Experiment gives Rb2WCl6 (Fm-3m) a volume of 27.42 Å³/atom (293 K, diffraction). Within rev-vdW-DF2, Rb₂WCl₆ [Fm3̄m, cubic] is found to have a volume of 26.3 Å³ per atom.

AgCrSeTe [R3m, rhombohedral] (ε_biax = +1.5% in the (0001) plane) was studied in DFT (LDA) (remark: doubtful: it includes the strain energy of another functional's geometry), where its energy difference ΔE with respect to the unstrained lattice equals 7.547 meV per atom.

ScYAlN₃ [P3m1, trigonal] was studied in MACE-MPA-0 (machine-learned potential), where its volume equals 11.6 Å³ per atom.

In the lab, Nb3B4 (Immm) shows a = 3.137, b = 3.305, c = 14.82 Å (diffraction, on the paper's own axes). In the lab, unstrained Nb3B4 (Immm) shows a density of 7.3 g/cm³. Nb3B4 [Immm] (-1% biaxial strain in the (001) plane) was studied in DFT-PBE, where its lattice parameter along the a axis equals 3.117 Å, its lattice constant b equals 3.274 Å, its c-axis lattice parameter equals 14.20 Å, its crystal density equals 7.383 g/cm³, its average nearest-neighbor distance equals 2.070 Å and its distance from niobium to the closest atom in its first coordination shell equals 2.370 Å.

Ag₂Sn₃ [P3̄m1, trigonal] was studied in DFT-r2SCAN, where its density of states within about 0.2 eV of the Fermi energy equals 0.420 states/eV per atom.

Within MACE-MPA-0 (machine-learned potential), Ag₄CuNiSn₂ [Pm, monoclinic] (ε_biax = -2.4% in the (001) plane) is found to have an energy difference ΔE with respect to the unstrained lattice of 4.693 meV per atom and an average of the two in-plane principal stresses (tension taken as positive) of -1.611 GPa.

Ag5CuSn2 [Pmm2] was studied in DFT-PBE (remark: doubtful: it includes the strain energy of another functional's geometry), where its E_f equals 0.03 eV atom⁻¹.

Within PW91, PdNiSi₂ [P2₁/m, monoclinic] is found to have a volume of 13.8 Å³ per atom.

Within DFT-PBE, InGaPAs [R3m, rhombohedral] is found to have a volume of 25.1 Å³ per atom.

HfWTi₂O₈ [Cmmm, orthorhombic] (uniaxially strained by -3% along [100], zero transverse strain) was studied in DFT-r2SCAN, where its average nearest-neighbor distance equals 1.958 Å, its distance from oxygen to the closest atom in its first coordination shell equals 1.937 Å and its first-shell O bond distance (max.) equals 2.092 Å.

Fe₂PtPd [Pmmm, orthorhombic] was studied in rSCAN, where its density of states within about 0.2 eV of the Fermi energy equals 0.601 states/eV per atom, its average Fermi velocity equals 4.902 10⁵ m/s, its spin polarisation near the Fermi level equals -52.41 % and its largest atomic spin magnetic moment equals 3.176 μ_B.

Within DFT-PBE, Pb₃HfNb₂O₉ [Cmmm, orthorhombic] (uniaxial [010] strain of +3%) is found to have a density of states within about 0.4 eV of the Fermi energy of 0.317 states/eV per atom, an energy difference ΔE with respect to the unstrained lattice of 5.232 meV per atom and a σ_uniaxial (tensile > 0) of 3.616 GPa.

LaRhSi₃ [I4mm, tetragonal] (strained +2.4% in shear between [100] and [001]) was studied in DFT-PBE, where its density of states within about 0.2 eV of the Fermi energy equals 0.353 states/eV per atom.

Within DFT-PBEsol, delafossite AgCrO2 [R-3m] (remark: not the ground state) is found to have a net magnetic moment μ of 0.75 μB per atom.

Within DFT-PBE, Ru₂GeSi [Pmn2₁, orthorhombic] (remark: without LO-TO splitting) is found to have a highest optical phonon frequency at Γ of 379 cm-1.

Within SevenNet-l3i5 (machine-learned potential), NaLaHf2O6 [Amm2] (started as Cm) is found to have a volume of 14.0 Å³ per atom.